Calculated properties

Calculations on KLaAu4O8 [I-4] (-1% biaxial strain in the (001) plane) with SevenNet-0 (machine-learned potential) yield an E<sub>strain</sub> of 1.076 meV atom⁻¹ and an average of the two in-plane principal stresses (tension taken as positive) of -1.174 GPa.
Calculations on Ti3Hf3Al2C4 [P-3m1] (on the lattice of Ti3Nb3Al2C4) with rSCAN yield an average DOS within approximately ±0.4 eV of the Fermi level of 0.250 states/eV per atom.
With r2SCAN, we obtain for La3Sc [Imm2] (+1.2% uniaxial strain along [010]) an average v<sub>F</sub> of 1.888 10⁵ m/s, an E<sub>strain</sub> of 0.558 meV atom⁻¹ and a tension-positive uniaxial stress of 0.530 GPa.
Calculations on Ir<sub>3</sub>Ga [P6<sub>3</sub>/mmc] with PBEsol yield a calculated band gap of 0.00 eV.
With r2SCAN, we obtain for ZrSnO<sub>4</sub> [C2] (+1.5% biaxial strain parallel to (001)) an average volume per atom of 25.4 Å³/atom.
With PET-OMat-S (machine-learned potential), we obtain for WRu [P4/mmm] a wavenumber of the lowest-lying optical phonon at the Brillouin zone centre (negative if imaginary) of 136.1 cm⁻¹.
With LDA, we obtain for MoSSe [P-6m2] a wavenumber of the lowest-lying optical phonon at the Brillouin zone centre (negative if imaginary) of 32.37 cm⁻¹.
With PBEsol, we obtain for Ba<sub>2</sub>TiPbO<sub>6</sub> [P4/mmm] (under an applied pressure of 8 GPa) a calculated band gap of 0.39 eV.
Calculations on BaGa<sub>2</sub>As<sub>2</sub> [P2<sub>1</sub>/c] with PBE yield a calculated lowest direct band-gap energy E<sub>dir</sub> of 1.311 eV.
With PBEsol, we obtain for NaZnO4 [P2/m] an average Zn-site bond length (6 nearest neighbors) of 2.093 angstrom.
Experimentally, BaZrO3 (Pm-3m) has a band gap of 5.1 eV (powder, UV-vis diffuse reflectance). With HSE06@PBE, we obtain for cubic perovskite barium zirconate (P4mm before relaxation) a calculated band gap of 5.06 eV.
With rev-vdW-DF2, we obtain for SnC (tin carbide) [Imm2] a unit cell dimension a of 2.866 angstrom, a unit-cell parameter b of 3.496 angstrom, a unit-cell edge length c of 21.39 angstrom, a mass density of 6.077 g/cm³, an average distance from each atom to its closest neighbor of 2.024 angstrom and a shortest distance between tin and a neighbouring atom of 2.161 angstrom.
With GFN1-xTB (tight binding), we obtain for InGaP2 [P3m1] (+0.8% biaxial strain in the (0001) plane) a wavenumber of the lowest-lying optical phonon at the Brillouin zone centre (negative if imaginary) of 54.87 cm⁻¹.
With PBEsol, we obtain for Al<sub>5</sub>PAs<sub>4</sub> [R3m] (-1% biaxial strain parallel to (0001)) a calculated band gap of 1.19 eV.
With GFN1-xTB (tight binding), we obtain for GaAlAs2 [P3m1] (-1.5% biaxial strain in the (0001) plane) an average volume per atom of 22.3 Å³/atom.
With r2SCAN, we obtain for CdAs [Fm-3m] a ΔH<sub>f</sub> of 0.06 eV atom⁻¹.